When La2AgAu2Al5 (Ibam) is calculated with r²SCAN, the V/N is 20.9 Å3/atom. We ran r²SCAN on Nb₂Ti₃BSb₃ (P6₃/mcm, No. 193) and found that its V/N is 17.3 Å3/atom. We ran r²SCAN on SnYb₂S₄ (Cmmm, No. 65) and found that its V/N is 24.4 Å3/atom. We ran r2SCAN+D4 on S7O (P21) and found that its V/N is 23.3 Å3/atom. We ran r²SCAN on TiLi₂N₂ (Pmma, No. 51) and found that its V/N is 10.6 Å3/atom. We ran r2SCAN+rVV10 on Sc2Sb3Te3Br9 (P31m) and found that its V/N is 32.7 Å3/atom. We ran r²SCAN on NaPS₃ (Cc, No. 9) and found that its V/N is 24.5 Å3/atom. When La5S8I15 (Cm) is calculated with r²SCAN, the V/N is 45.1 Å3/atom. When GdRhF6 (R-3) is calculated with r²SCAN, the V/N is 14.9 Å3/atom. We ran GGA-PBE on Zr₃Ag₄O₈ (R3̄m, No. 166) and found that its V/N is 15.7 Å3/atom. When Hf6CoSn2 (P-62m) is calculated with r²SCAN, the V/N is 20.5 Å3/atom. We ran r2SCAN+rVV10 on Mn₂TeO₆ (P3̄1c, No. 163) and found that its V/N is 10.9 Å3/atom. We ran r²SCAN on magnesium tin nitride (P4/mmm, No. 123) (spin-restricted) and found that its V/N is 11.0 Å3/atom. When LaSrO₂I (Cmcm, No. 63) is calculated with GGA-PBE, the V/N is 25.2 Å3/atom. We ran r²SCAN on BaNa₁₂K₄ (P6̄m2, No. 187) and found that its V/N is 48.9 Å3/atom. We ran r2SCAN+rVV10 on CaHgI3 (P-31m) and found that its V/N is 39.9 Å3/atom. When Fe₂Mn₃Se₆ (C2, No. 5) is calculated with r²SCAN, the V/N is 24.6 Å3/atom. When Zn₂CuCa₂Sb₃ (P6₃/mmc, No. 194) (spin-restricted) is calculated with HSE, the V/N is 24.9 Å3/atom. When CeB₃CN₃ (P6̄2c, No. 190) is calculated with GGA-PBE, the V/N is 9.2 Å3/atom. When Li6NBr3 (P21/c) is calculated with r²SCAN, the V/N is 17.7 Å3/atom. As measured, Li6NBr3 (Fm-3m) has a volume of 17.59 Å³/atom (diffraction). We ran r2SCAN+rVV10 on Hg₂TlNaF₆ (R3, No. 146) and found that its V/N is 14.2 Å3/atom. When CaMnBi2 (P4/nmm) is calculated with r2SCAN+rVV10, the V/N is 27.6 Å3/atom. In experiments on it, the volume is 28.05 Å³/atom (diffraction). When perovskite GaSmO₃ is calculated with GGA-PBE, the V/N is 11.8 Å3/atom. When Fe6SiP2 (P-62m) is calculated with r²SCAN, the V/N is 11.4 Å3/atom.